Calculated properties

Crystal & Space group & System & Theory & Result & experiment \\
\hline
Li$_{3}$PO$_{4}$ & I$\bar{4}$2m, #121 & - & M08-SO & calculated minimum direct band gap 11.28 eV & Li3PO4 (Pnma): optical gap 8.37 eV (single crystal, 78 K, optical absorption edge at K = 100 cm-1) \\
CsKNa$_{2}$Te$_{2}$ & P4mm, #99 & (110) plane strained biaxially by +1.2% & DD-RSH-CAM & calculated minimum direct band gap 3.489 eV & - \\
scheelite-type YVO4 & I41/a & - & RS-DDH & calculated minimum direct band gap 4.667 eV & YVO4 (I41/amd): band gap 3.8 eV \\
Pb3Nb2O8 & R-3m & on the lattice of Ba3Nb2O8 & r2SCAN meta-GGA & calculated minimum direct band gap 3.690 eV & - \\
Pb$_{2}$CdSSe$_{2}$ & P$\bar{3}$m1, #164 & - & HSE06 hybrid DFT & calculated minimum direct band gap 1.094 eV; reciprocal of the direction-averaged inverse hole effective mass 0.385 mₑ & - \\
Li$_{2}$ZnSiSe$_{4}$ & I$\bar{4}$, #82 & using the Li$_{2}$CdSiSe$_{4}$ cell parameters & HSE06 hybrid DFT & calculated minimum direct band gap 3.522 eV & - \\
ScKSe$_{2}$ & R3m, #160 & - & HISS & calculated minimum direct band gap 3.014 eV & - \\
ordered Mg$_{0.4}$Zn$_{0.6}$O & I$\bar{4}$m2, #119 & - & DD-r²SCANH & calculated minimum direct band gap 4.107 eV & Mg0.4Zn0.6O (alloy, wurtzite, P63mc): optical gap 4.35 eV (film, 298 K, direct-gap plot, excitonic edge, barrier layer, optical transmittance) \\
ordered Ba$_{0.8}$Sr$_{0.2}$Te & R$\bar{3}$m, #166 & +3.6% uniaxial strain parallel to [0001] & HSE06 hybrid DFT & calculated minimum direct band gap 2.742 eV; E(ε) − E(0) 5.935 meV atom⁻¹; axial stress under uniaxial loading (tensile positive) 1.290 GPa & - \\
Li$_{2}$O & Fm$\bar{3}$m, #225 & +1% axial strain along [001] at fixed cross-section & DD-RSH-CAM & calculated minimum direct band gap 9.091 eV & - \\
Al$_{2}$Tl$_{2}$SSe$_{3}$ & P3m1, #156 & (0001) plane strained biaxially by -3% & HISS & calculated minimum direct band gap 1.637 eV; E(ε) − E(0) 17.82 meV atom⁻¹; average in-plane stress (σ$_{xx}$ + σ$_{yy}$)/2 (tensile > 0) -4.407 GPa & - \\
In3BP4 & P-4m2 & - & DFT-LDA & calculated minimum direct band gap 0.226 eV & - \\
Hg$_{4}$SSe$_{2}$Te & P3m1, #156 & - & CAM-B3LYP & calculated minimum direct band gap 1.276 eV & - \\
LaBiAl$_{2}$O$_{6}$ & R3, #146 & - & DFT (PBEsol) & calculated minimum direct band gap 3.274 eV & - \\
B5P2AsSb2 & R3m & - & r²SCANh & calculated minimum direct band gap 1.897 eV & - \\
In$_{2}$GaN$_{3}$ & P$\bar{3}$m1, #164 & +1.5% axial strain along [0001] at fixed cross-section & DFT (PBEsol) & calculated minimum direct band gap 0.453 eV & - \\
AsSeF & P2$_{1}$/m, #11 & - & rev-vdW-DF2 & calculated minimum direct band gap 1.159 eV & - \\
In$_{3}$GaSe$_{3}$S & R3m, #160 & under +4.5% shear between [1$\bar{1}$00] and [0001] & PBE0 & calculated minimum direct band gap 1.862 eV & - \\
ZrSe$_{2}$I$_{2}$ & C2/m, #12 & (001) plane strained biaxially by +2% & HSE06+D3(BJ) & calculated minimum direct band gap 1.831 eV; E(ε) − E(0) 5.571 meV atom⁻¹; average in-plane stress (σ$_{xx}$ + σ$_{yy}$)/2 (tensile > 0) 1.425 GPa & - \\
Au$_{2}$CaGeSe$_{2}$Te$_{2}$ & C2, #5 & using the Au$_{2}$CaSiSe$_{2}$Te$_{2}$ cell parameters & HISS+SOC & calculated minimum direct band gap 0.381 eV & - \\
In$_{2}$AlN$_{3}$ & P3m1, #156 & -1% uniaxial strain parallel to [0001] & HSE06 hybrid DFT & calculated minimum direct band gap 1.426 eV & - \\
wurtzite-derived Mg$_{2}$PN$_{3}$ & - & biaxially strained by +2% in the (100) plane, cell otherwise fixed & DD-RSH-CAM & calculated minimum direct band gap 6.597 eV & - \\
2H delafossite AgAlO$_{2}$ & - & under +1.12% shear between [11$\bar{2}$0] and [0001] & HSE06 hybrid DFT & calculated minimum direct band gap 4.145 eV & - \\
TiSi$_{4}$C$_{5}$ & P3m1, #156 & - & GFN1-xTB (tight binding) & calculated minimum direct band gap 0.888 eV & - \\
ZnCd3Te4 & R3m & - & HSE06 hybrid DFT & calculated minimum direct band gap 1.569 eV & - \\
ordered Mg$_{0.5}$Cd$_{0.5}$S & R3m, #160 & +1% uniaxial strain parallel to [0001] & GW (G0W0@HSE06) & calculated minimum direct band gap 3.511 eV & - \\
Na$_{2}$YSbTe$_{4}$ & P2/m, #10 & - & DFT (PBEsol) & calculated minimum direct band gap 1.216 eV & - \\
CaZrGeO$_{5}$ & C2/c, #15 & (001) plane strained biaxially by -0.8% & HSE06 hybrid DFT & calculated minimum direct band gap 5.749 eV & - \\
Rh2O3(II)-type In$_{2}$O$_{3}$ & - & - & PBE0 & calculated minimum direct band gap 3.200 eV & In2O3 (cubic, Ia-3): band gap 2.8 eV (direct) \\
BeZnSe$_{2}$ & I$\bar{4}$2d, #122 & - & DFT-LDA & calculated minimum direct band gap 2.510 eV & - \\
ZrSnO4 & P21/c & - & r2SCAN meta-GGA & calculated minimum direct band gap 3.331 eV & - \\
Ca$_{6}$Se$_{3}$S$_{2}$ & C2/m, #12 & - & MS0 & calculated minimum direct band gap 0.962 eV & - \\